Calculated properties

When CaMgAg3AuIn2 (No. 8) is calculated with mBEEF, the density of states within about 0.4 eV of the Fermi energy is 0.305 states/eV per atom.
We ran CHGNet 0.3.0 (machine-learned potential) on MgFe6Ge6 (P6/mmm) and found that its average volume per atom is 13.7 Å³/atom. Measurements on MgFe6Ge6 (P6/mmm) find a volume of 13.76 Å³/atom (diffraction).
We ran HSE06 on a substitutional Hf impurity at the Bi site in BiGaO3 (No. 54) (1/8 substitution) and found that its computed largest Eg near the Fermi energy is 1.625 eV, its computed HOMO-LUMO gap is 1.050 eV, its total spin moment per cell is 1 μ_B and its maximum local spin moment is 0.121 μ_B.
When Y8Al (I4/mmm) is calculated with LDA, the density of states within about 0.2 eV of the Fermi energy is 1.633 states/eV per atom.
We ran r²SCAN on the (11-20) surface plane of ordered Mg0.5Cd0.5S0.5Se0.5 (No. 156) (d_slab = 8.3 Å) and found that its computed lowest direct bandgap is 2.786 eV.
When Ti3Te2Se2 (No. 6) is calculated with revTPSS, the density of states within about 0.4 eV of the Fermi energy is 0.653 states/eV per atom.
We ran r2SCAN+D3(BJ) on BaAu2SnS4 (No. 20) and found that its computed largest Eg near the Fermi energy is 1.042 eV and its computed HOMO-LUMO gap is 1.042 eV.
When the (100) surface of Nb2Rh5Pt5 (C2/m) (15.6 Å film) is calculated with PBEsol, the surface formation energy is 2.61 J m-2.
We ran r2SCAN-L on Zr4Al (I4/m) (remark: doubtful: it includes the strain energy of another functional's geometry) and found that its enthalpy of formation is -0.18 eV per atom.
When a substitutional Ca impurity at the Mg site in MgIn2SnAs4 (No. 121) (1/4 substitution) is calculated with HSE06, the computed largest Eg near the Fermi energy is 0.838 eV and the computed HOMO-LUMO gap is 0.838 eV.
We ran HSE06 on a slab cut parallel to the (110) plane of Co2PtNi2 (thickness: approx. 7 Å, indexing: ordered cell) (remark: doubtful: the cells may be in different spin or electronic states, so their differences needn't come from the stated change) and found that its work function Φ is 4.48 eV.
We ran PBEsol+DMFT on the (10-10) surface plane of La3Rh2NiSn3 (No. 189) (d_slab = 6.5 Å) and found that its maximum dynamically screened moment of a d shell in the paramagnetic state is 0.066 μ_B, its maximum instantaneous local moment of a d shell is 1.157 μ_B and its QP mass enhancement is 1.059.